compound & space group & system & method & remark & result & observed \\
\hline
orthorhombic HfMoV$_{2}$O$_{8}$ & #21 & superlattice with 1/1 periodicity & PBE+U & - & average DOS within approximately ±0.4 eV of the Fermi level 0.147 states/eV per atom; spin polarisation of the electronic states near the Fermi level 69.67 %; largest on-site spin moment 1.759 μ_B & - \\
fcc Sc & - & - & r²SCAN & - & average DOS within approximately ±0.4 eV of the Fermi level 1.794 states/eV per atom & - \\
tetragonal ZrTiCr$_{2}$N$_{4}$ & #123 & superlattice with 1/1 periodicity & GGA-PBEsol & - & calculated band-gap energy 0.0 eV & - \\
hexagonal PbMgSe$_{2}$ & #186 & - & r²SCAN & - & electron band mass 0.75 m_0 & - \\
monoclinic CdHg$_{2}$Zn$_{3}$Se$_{3}$S$_{3}$ & #8 & superlattice with 2/2 periodicity & r²SCAN & - & atomic volume 24 Å³ per atom & - \\
alpha-FeSO$_{4}$ & #63 & - & TPSS & - & net magnetization 0.7 μ_B/atom & - \\
tetragonal TiGaAl$_{2}$Sb$_{4}$ & #115 & - & GGA-PBE & - & lattice parameter a 4.392 Å; c 12.71 Å; density 4.458 g/cm^3; average distance from each atom to its closest neighbor 2.704 Å; average distance between Sb and its 4 nearest neighbours 2.711 Å & - \\
hexagonal Ta$_{4}$NbVN$_{6}$ & #174 & superlattice with 2/2 periodicity & r²SCAN & - & calculated band-gap energy 0.0 eV & - \\
anatase HfO2 & I41/amd & - & GGA-PBEsol & - & atomic volume 14 Å³ per atom & HfO2 (P21/c): volume = 11.53 Å³/atom (diffraction) \\
trigonal YAlN$_{2}$ & #156 & - & HSE06@PBE & - & calculated band-gap energy 2.9 eV & - \\
TiRuPtCu & Pmmm & - & SevenNet-l3i5 (machine-learned potential) & doubtful: it relaxed to a cell whose proportions differ from the given one's by over 8% & bulk modulus B$_{0}$ 201 GPa & - \\
SnS$_{2}$ & - & 2D form, parallel-stacked bilayer, S on top of S & HSEsol & - & ionization potential (IP) 7.4 eV & - \\
trigonal Cu$_{2}$InGaO$_{4}$ & #164 & superlattice with 1/1 periodicity & MACE-MPA-0 (machine-learned potential) & - & isotropic shear modulus μ (Hill approximation) 43.81 GPa; modulus of elasticity (Hill average) 118.1 GPa; highest Γ-point phonon frequency of the simulation cell 658.0 1/cm; ν (Hill average) 0.347; longitudinal sound speed in the polycrystalline material 5.578 km/s; v$_{t}$ (polycrystal) 2.697 km/s & - \\
WSSe & - & 2D form, bilayer, 180° twist, S on top of Se & GGA-PBE & doubtful & conduction band minimum below the vacuum level 3.2 eV & - \\
Bi2SeTe2 & - & sheet, two layers, turned 180°, Te over Se & r²SCAN+D3(BJ) & doubtful & ionization potential (IP) 6.0 eV & - \\
SnSSe & - & 2D form, parallel-stacked bilayer, Se on top of Se & PBEsol+D3(BJ)+SOC & - & calculated E$_{g}$ (direct) 1.147 eV & - \\
PtClBr & - & 2D form & SevenNet-0 (machine-learned potential) & doubtful: it includes the strain energy of another functional's geometry & ΔE$_{f}$ -0.3 eV per atom & - \\
orthorhombic Al$_{2}$O$_{3}$ & #36 & - & GLLB-SC & - & electron band mass 0.50 m_0 & - \\
trigonal TaWCN & #156 & superlattice with 3/3 periodicity & PET-OMat-S (machine-learned potential) & - & atomic volume 13 Å³ per atom & - \\
orthorhombic HgZnSeTe & #25 & - & GGA-PBEsol & - & density 6.956 g/cm^3; average distance from each atom to its closest neighbor 2.567 Å; lattice parameter a 4.269 Å; length of lattice vector b 4.321 Å; c 6.116 Å; average distance between Hg and its 4 nearest neighbours 2.727 Å & - \\
triclinic MgZnSi$_{2}$S$_{6}$ & #1 & superlattice with 1/1 periodicity & GGA-PBEsol & - & isotropic shear modulus μ (Hill approximation) 18.00 GPa; modulus of elasticity (Hill average) 45.40 GPa; highest Γ-point phonon frequency of the simulation cell 610.4 1/cm; ν (Hill average) 0.262; longitudinal sound speed in the polycrystalline material 4.598 km/s; v$_{t}$ (polycrystal) 2.613 km/s & - \\
rhombohedral Ni$_{6}$FePt & #166 & superlattice with 2/2 periodicity & GGA-PBE & - & atomic volume 12 Å³ per atom & - \\
monoclinic Sn$_{4}$S$_{4}$SeTe$_{3}$ & #8 & - & r²SCAN & - & average DOS within approximately ±0.4 eV of the Fermi level 0.163 states/eV per atom & - \\
orthorhombic Li$_{4}$BaNaSi$_{2}$ & #25 & superlattice with 1/1 periodicity & GGA-PBE & doubtful & average DOS within approximately ±0.4 eV of the Fermi level 0.425 states/eV per atom & - \\